Simulation summary

compound  space group  system  functional  remark  result  observed
TlTaO3  Pbcm  -  DFT-PBEsol  doubtful  cell length b 10.02 Å; c-axis length 5.717 Å  -
monoclinic ordered Sn0.5Ge1.5SiN4  Pm  -  PW91  -  calculated direct band gap 2.005 eV  -
alpha-H2LiN  -  -  DFT (r2SCAN)  -  volume per atom 8 A^3/atom  volume 8.15 Å³/atom (diffraction)
rhombohedral AgAl2Cu4Ni  R3m  -  DFT-PBEsol  -  ΔH_f -0.2 eV/atom  -
tetragonal Ba2CrO5Sr  I4/mcm  -  DFT (r2SCAN)  -  maximum spin magnetic moment on a single atom 1.820 Bohr magnetons  -
trigonal ordered W0.5Mo0.5Se2  P-3m1  +3% biaxial strain in the (0001) plane  rev-vdW-DF2  -  strain energy per atom 23.27 meV/atom; average in-plane normal stress (+ tensile, − compressive) 5.884 GPa  -
hexagonal Mn2PbSb  P-6m2  +1% biaxial strain in the (0001) plane  DFT-PBE  -  net magnetic moment μ 1.6 μB per atom  -
rock-salt BrLi  Fm-3m  -  DFT-PBEsol  -  one-third of the trace of the high-frequency dielectric tensor 3.573; long-wavelength refractive index n_∞ averaged over polarisation directions 1.890; birefringence Δn (n_e − n_o) 0.000  electronic permittivity 3.17, refractive index 1.752 (long-wavelength limit, n infinity)